Computed values

| compound | space group | case | functional | remark | top optical phonon [cm-1] | expt. |
|---|---|---|---|---|---|---|
| 3C-silicon carbide | F-43m | uniaxial strain ε = +2.4% along [001] | EDIP (force field) | without LO-TO splitting | 1101 | unstrained SiC (3C (zinc blende), F-43m): highest zone-centre phonon = 797.5 cm⁻¹ (292 K, FTIR reflectance) |
| Mn1 Ni9 Pt2 | P4/mmm | - | PET-OMat-S (machine-learned potential) | without LO-TO splitting | 271 | - |
| ordered Na0.5Li0.5IO3 | Pc | - | MACE-MPA-0 (machine-learned potential) | without LO-TO splitting | 778 | - |
| Ag1 Mg1 N1 | F-43m | - | PET-OMat-S (machine-learned potential) | without LO-TO splitting | 223 | - |